1. CsF$_{7}$MnZr in Cmcm: HSE06 hybrid DFT theoretical minimum vertical gap between the valence and conduction bands 6.08 eV
2. GaCr(BO3)2 in R-3: GW (G₀W₀@r2SCAN) theoretical minimum vertical gap between the valence and conduction bands 4.96 eV, theoretical band gap with SOC 4.94 eV, absolute energy difference between the majority- and minority-spin VBMs 1.51 eV, energy separation between the spin-up and spin-down conduction band minima 0.61 eV, Z(VBM) 0.74, quasiparticle renormalization factor Z at the CBM 0.74
3. BrCd$_{2}$I$_{3}$ in Pmm2: HSE06 hybrid DFT theoretical minimum vertical gap between the valence and conduction bands 3.01 eV, theoretical band gap with SOC 2.73 eV, theoretical direct gap E$_{g}$,dir with spin-orbit coupling included 2.73 eV
4. CoO$_{4}$Te in P2/m: HSE06 hybrid DFT theoretical minimum vertical gap between the valence and conduction bands 2.28 eV, theoretical band gap with SOC 2.28 eV; vs observed: CoO4Te (dirutile-type monoclinic, P21/c): band gap 2.42 eV (optical absorption spectroscopy)